Computed values

HSE06 hybrid DFT gives Cd2Zn4S5Te (space group No. 143) (in the unit cell of Mg2Zn4S5Te) a calculated Eg^dir of 2.821 eV.
rev-vdW-DF2 predicts that AsSe (space group P21/c) (+2% uniaxial strain along [010], other dimensions held) has a calculated Eg^dir of 1.157 eV.
HSE06 hybrid DFT predicts that ordered Hg0.5Mg0.5Se0.5Te0.5 (space group No. 31) has a calculated Eg^dir of 1.109 eV.
r2SCAN meta-GGA gives In3Ga3PAs5 (space group No. 146) (remark: doubtful: the gap is so narrow that the bands may be crossed or inverted) a calculated Eg^dir of 0.137 eV.
DD-RSH-CAM gives LiSb3O4Br2 (space group No. 38) ((100) biaxial strain, ε = -1%) a calculated Eg^dir of 3.946 eV.
DFT-LDA gives C38H22 (space group No. 14) (at 1 gigapascals) a calculated Eg^dir of 1.319 eV.
DD-PBE0 gives Cs2GeCl3Br (space group No. 107) (remark: doubtful: differences from other cells or methods may come from unequal k-meshes, smearings or other settings) a calculated Eg^dir of 2.847 eV.
HISS predicts that O1-nickel dioxide has a calculated Eg^dir of 3.271 eV.
mTASK predicts that AgPbOBr (space group No. 129) (at 1 gigapascals) has a calculated Eg^dir of 1.431 eV.
HSE06 hybrid DFT gives Cu2SnTe3 (space group No. 36) ((001) biaxial strain, ε = -1%) (remark: doubtful) a calculated Eg^dir of 0.451 eV.
M06-HF gives orthorhombic BaCu2Se2 (biaxially strained by +3% in the (001) plane, cell otherwise fixed) a calculated Eg^dir of 7.107 eV and a median optical excitation energy of 11.63 eV. As measured, unstrained BaCu2Se2 (Pnma) has a band gap of 1.8 eV (powder, 295 K, diffuse reflectance).
HSE06 hybrid DFT predicts that Al3Ga3P2As4 (space group No. 156) has a calculated Eg^dir of 1.863 eV.
HSE06 hybrid DFT gives ordered YTa0.5Nb0.5O4 (space group No. 3) (in the unit cell of In2TaNbO8) a calculated Eg^dir of 5.433 eV and a median optical excitation energy of 10.25 eV.
HSE06 hybrid DFT gives Sr5O4Se (space group No. 12) a calculated Eg^dir of 2.952 eV.
DD-PBE0 predicts that BaSn3O4 (space group No. 190) has a calculated Eg^dir of 2.741 eV.
HSE06+D3(BJ) gives C28H14Cl2N4 (space group No. 2) (remark: doubtful: the k-mesh, or the interpolation on it, may be too coarse) a calculated Eg^dir of 0.269 eV.
rSCAN predicts that ordered Cs0.5K0.5PbAs (space group No. 156) has a calculated Eg^dir of 0.768 eV.
HSE06@PBE gives ordered MgSn0.5Si0.5N2 (space group No. 82) ([001] axis strained uniaxially by -1%) a calculated Eg^dir of 3.711 eV.
r2SCAN50 gives ordered In0.6Al0.4P0.2Sb0.8 (space group No. 5) ((001) biaxial strain, ε = -3%) a calculated Eg^dir of 3.327 eV.
r2SCAN+D3(BJ) predicts that S (space group P-1) (at 1.5 GPa) has a calculated Eg^dir of 2.361 eV.
HSE06 hybrid DFT predicts that Sc6MoO12 (space group R-3) has a calculated Eg^dir of 3.904 eV.
DFT (PBEsol) predicts that SbGa3Se4Te2 (space group Cm) (-0.8% uniaxial strain along [100]) has a calculated Eg^dir of 0.970 eV.
HSE06 hybrid DFT predicts that rutile tin dioxide (space group No. 136) ((100) biaxial strain, ε = -3%) has a calculated Eg^dir of 3.345 eV, a direction-averaged hole mass mh (harmonic mean) of 1.565 m₀, an energy relative to the unstrained structure of 20.81 meV/atom and an average of the two in-plane principal stresses (tension taken as positive) of -9.242 GPa. Measurements on unstrained SnO2 (tetragonal, P42/mnm) find a band gap of 3.6 eV.
GAM gives C6Cl2N2S4 (space group P21/c) (at 4 GPa) a calculated Eg^dir of 0.783 eV.
HSE06+D3 predicts that thiophosphoryl fluoride (space group No. 31) (at 4 gigapascals) has a calculated Eg^dir of 6.260 eV and a direction-averaged hole mass mh (harmonic mean) of 1.505 m₀.
HSE06 hybrid DFT predicts that potassium pentaselenide (space group No. 12) has a calculated Eg^dir of 1.918 eV and a direction-averaged hole mass mh (harmonic mean) of 0.503 m₀.
r2SCAN meta-GGA predicts that ZnPb3O4 (space group No. 38) has a calculated Eg^dir of 0.716 eV.
DD-r2SCANH predicts that YGaCl6 (space group R-3) (on the lattice of BiGaCl6) has a calculated Eg^dir of 5.788 eV.
HSE06 hybrid DFT gives Sr2Ti2SnO8 (space group No. 12) (in the unit cell of Ca2Ti2SnO8) a calculated Eg^dir of 4.817 eV.
HSE06 hybrid DFT predicts that zinc orthotitanate (space group No. 139) has a calculated Eg^dir of 2.402 eV. Measurements on Zn2TiO4 (cubic inverse spinel, Fd-3m) find an optical gap of 3.44 eV (direct Tauc plot, phase assigned within multiphase powder, diffuse reflectance Tauc plot).
HSE06 hybrid DFT predicts that P3Cl14Br (space group I4/m) has a calculated Eg^dir of 2.892 eV.
HSE06 hybrid DFT gives PbMgSe2 (space group No. 12) a calculated Eg^dir of 2.048 eV.